Benchmark for Rb3Cu8S6 (C2/m)

Volume
- calculated, DFT (r2SCAN): 19.2 Å³/atom
- calculated, DFT (PBE): 19.83 Å³/atom
- expt.: 19.62 Å³/atom (diffraction)

Band gap
- calculated, DFT (r2SCAN): 0.00 eV
- calculated, DFT (PBE): 0.00 eV
- expt.: 0 eV (metallic, no gap)